- TiTaC [P3m1]: r²SCAN average DOS within approximately ±0.2 eV of the Fermi level 0.894 states/eV per atom, average band velocity magnitude at E_F 2.875 10⁵ m/s, ħω_p (directional average) 4.405 eV, ab-plane unscreened plasma frequency 4.315 eV, Drude plasma energy ħω_p along the c axis 4.579 eV, bulk resistivity × MFP, directional mean 8.355 10⁻¹⁶ Ω m²
- α-NiS [P63/mmc], at 15 GPa: r²SCAN average DOS within approximately ±0.2 eV of the Fermi level 0.568 states/eV per atom, average band velocity magnitude at E_F 3.679 10⁵ m/s, ħω_p (directional average) 4.667 eV, ab-plane unscreened plasma frequency 3.991 eV, Drude plasma energy ħω_p along the c axis 5.787 eV, bulk resistivity × MFP, directional mean 10.85 10⁻¹⁶ Ω m²
- cubic ZnCu2Li [Fm-3m]: WC average DOS within approximately ±0.2 eV of the Fermi level 0.288 states/eV per atom, average band velocity magnitude at E_F 10.97 10⁵ m/s
- D022 titanium trialuminide, under biaxial strain of +0.75% in the (001) plane: LDA average DOS within approximately ±0.2 eV of the Fermi level 0.446 states/eV per atom, average band velocity magnitude at E_F 4.472 10⁵ m/s, strain energy 1.532 meV/atom, average in-plane normal stress (+ tensile, − compressive) 2.072 GPa
- sudburyite (palladium monoantimonide): LAK (remark: doubtful) average DOS within approximately ±0.2 eV of the Fermi level 0.459 states/eV per atom, average band velocity magnitude at E_F 7.921 10⁵ m/s
- Ga2Cu [P-3m1], on the lattice of Al2Cu: GGA-PBEsol average DOS within approximately ±0.2 eV of the Fermi level 0.281 states/eV per atom, average band velocity magnitude at E_F 10.49 10⁵ m/s
- TaSi3C4 [P3m1]: GFN1-xTB (tight binding) average DOS within approximately ±0.2 eV of the Fermi level 0.357 states/eV per atom, Voigt–Reuss–Hill shear modulus 90.92 GPa, modulus of elasticity (Hill average) 233.4 GPa, elastic modulus C11 331.1 GPa, elastic modulus C12 120.9 GPa, elastic modulus C13 86.76 GPa
- cubic ZnBa [Pm-3m]: GGA-PBEsol average DOS within approximately ±0.2 eV of the Fermi level 0.727 states/eV per atom, average band velocity magnitude at E_F 6.349 10⁵ m/s, ħω_p (directional average) 5.081 eV, bulk resistivity × MFP, directional mean 12.89 10⁻¹⁶ Ω m²
- W2CSi [P-6m2]: GGA-PBEsol average DOS within approximately ±0.2 eV of the Fermi level 0.324 states/eV per atom, average band velocity magnitude at E_F 4.887 10⁵ m/s, Voigt–Reuss–Hill shear modulus 178.2 GPa, modulus of elasticity (Hill average) 446.4 GPa, elastic modulus C11 463.2 GPa, elastic modulus C12 189.3 GPa
- L12 LuPt3 [Pm-3m]: GGA-PBE average DOS within approximately ±0.2 eV of the Fermi level 0.735 states/eV per atom, average band velocity magnitude at E_F 3.805 10⁵ m/s
- cubic AlCuAg [F-43m], keeping the RuCuAl lattice: SCAN average DOS within approximately ±0.2 eV of the Fermi level 0.338 states/eV per atom, average band velocity magnitude at E_F 12.63 10⁵ m/s
- AgAl3 [Cmmm]: WC average DOS within approximately ±0.2 eV of the Fermi level 0.353 states/eV per atom, average band velocity magnitude at E_F 10.72 10⁵ m/s
- fcc elemental lithium: LDA average DOS within approximately ±0.2 eV of the Fermi level 0.496 states/eV per atom, average band velocity magnitude at E_F 7.793 10⁵ m/s, Voigt–Reuss–Hill shear modulus 5.96 GPa, modulus of elasticity (Hill average) 15.79 GPa, elastic modulus C11 17.63 GPa, elastic modulus C12 13.62 GPa; vs observed: Li (Im-3m): shear modulus 2.83 GPa (acoustic pulse-echo); Li (bcc, Im-3m): Young's modulus 11.7 GPa
- NiAs-type SnIr, under biaxial strain of +0.8% in the (0001) plane: optB88-vdW average DOS within approximately ±0.2 eV of the Fermi level 0.500 states/eV per atom, average band velocity magnitude at E_F 6.441 10⁵ m/s, strain energy 1.703 meV/atom, average in-plane normal stress (+ tensile, − compressive) 1.469 GPa
- hexagonal niobium dicarbide [P6/mmm], keeping the NbB2 lattice: GGA-PBEsol average DOS within approximately ±0.2 eV of the Fermi level 0.505 states/eV per atom, average band velocity magnitude at E_F 7.626 10⁵ m/s
- cubic elemental tantalum [Im-3m], under biaxial strain of +2% in the (001) plane: GGA-PBEsol average DOS within approximately ±0.2 eV of the Fermi level 1.351 states/eV per atom, average band velocity magnitude at E_F 5.870 10⁵ m/s, ħω_p (directional average) 8.878 eV, ab-plane unscreened plasma frequency 8.697 eV, Drude plasma energy ħω_p along the c axis 9.229 eV, bulk resistivity × MFP, directional mean 4.207 10⁻¹⁶ Ω m²; vs observed: unstrained Ta (Im-3m): plasma energy 7.2 eV (295 K, Drude fit)
- RuIrAgCu [P3m1]: GGA-PBE average DOS within approximately ±0.2 eV of the Fermi level 0.748 states/eV per atom, average band velocity magnitude at E_F 4.736 10⁵ m/s
- tetragonal Al5RhTa2 [P4/mmm], keeping the W2RhAl5 lattice: GGA-PBE average DOS within approximately ±0.2 eV of the Fermi level 0.544 states/eV per atom
- tetragonal AlCuCoTi [P4mm]: GGA-PBEsol average DOS within approximately ±0.2 eV of the Fermi level 0.688 states/eV per atom, average band velocity magnitude at E_F 2.944 10⁵ m/s, Voigt–Reuss–Hill shear modulus 71.56 GPa, modulus of elasticity (Hill average) 187.0 GPa, elastic modulus C11 228.3 GPa, elastic modulus C12 115.7 GPa
- Au5Sn [R32], +2.4% uniaxial strain along [0001], other dimensions held: PW91 average DOS within approximately ±0.2 eV of the Fermi level 0.244 states/eV per atom
- orthorhombic MoW [Cmmm]: GGA-PBE average DOS within approximately ±0.2 eV of the Fermi level 0.549 states/eV per atom, average band velocity magnitude at E_F 7.567 10⁵ m/s
- hexagonal ZrHfN2 [P-6m2]: r²SCAN average DOS within approximately ±0.2 eV of the Fermi level 0.256 states/eV per atom
- rutile iridium(IV) oxide, under biaxial strain of -2.25% in the (100) plane: GGA-PBEsol average DOS within approximately ±0.2 eV of the Fermi level 0.473 states/eV per atom, ħω_p (directional average) 3.979 eV, bulk resistivity × MFP, directional mean 11.68 10⁻¹⁶ Ω m², strain energy 11.54 meV/atom, average in-plane normal stress (+ tensile, − compressive) -7.773 GPa
- cubic Sn2Pt [Fm-3m], keeping the PtAl2 lattice: r²SCAN average DOS within approximately ±0.2 eV of the Fermi level 0.239 states/eV per atom, average band velocity magnitude at E_F 8.091 10⁵ m/s
- hexagonal close-packed lutecium, external pressure of 2 GPa: GGA-PBEsol average DOS within approximately ±0.2 eV of the Fermi level 1.580 states/eV per atom, ħω_p (directional average) 4.588 eV, ab-plane unscreened plasma frequency 3.891 eV, Drude plasma energy ħω_p along the c axis 5.733 eV, bulk resistivity × MFP, directional mean 9.058 10⁻¹⁶ Ω m², basal-plane ρλ 12.91 10⁻¹⁶ Ω m²
- cubic RuMoWTa [F-43m]: r²SCAN average DOS within approximately ±0.2 eV of the Fermi level 0.693 states/eV per atom, average band velocity magnitude at E_F 4.201 10⁵ m/s
- tetragonal TaTiCN [P4/mmm]: WC average DOS within approximately ±0.2 eV of the Fermi level 0.338 states/eV per atom, average band velocity magnitude at E_F 8.037 10⁵ m/s
- hcp elemental cadmium [P63/mmc]: r2SCAN+rVV10 average DOS within approximately ±0.2 eV of the Fermi level 0.203 states/eV per atom, average band velocity magnitude at E_F 15.06 10⁵ m/s
- fluorite-type PtAl2 [Fm-3m]: revPBE average DOS within approximately ±0.2 eV of the Fermi level 0.389 states/eV per atom, average band velocity magnitude at E_F 9.996 10⁵ m/s
- fcc gold, external pressure of 1.5 GPa: GGA-PBEsol average DOS within approximately ±0.2 eV of the Fermi level 0.282 states/eV per atom, average band velocity magnitude at E_F 13.43 10⁵ m/s, Voigt–Reuss–Hill shear modulus 26.16 GPa, modulus of elasticity (Hill average) 74.96 GPa, elastic modulus C11 204.3 GPa, elastic modulus C12 175.7 GPa; vs observed: Au (Fm-3m) at ambient pressure: shear modulus 27 GPa (approximate value); Au (cubic, Fm-3m) at ambient pressure: C11 191 GPa (298 K); Au (fcc, Fm-3m) at ambient pressure: Young's modulus 79 GPa (293 K, annealed), C12 163 GPa (298 K)
- delta-tungsten monocarbide, under biaxial strain of +3% in the (0001) plane: r²SCAN average DOS within approximately ±0.2 eV of the Fermi level 0.152 states/eV per atom, average band velocity magnitude at E_F 5.043 10⁵ m/s, ħω_p (directional average) 3.132 eV, ab-plane unscreened plasma frequency 3.383 eV, Drude plasma energy ħω_p along the c axis 2.557 eV, bulk resistivity × MFP, directional mean 27.03 10⁻¹⁶ Ω m²
- trigonal TiLiO2 [P-3m1]: GGA-PBE average DOS within approximately ±0.2 eV of the Fermi level 0.345 states/eV per atom, average band velocity magnitude at E_F 4.382 10⁵ m/s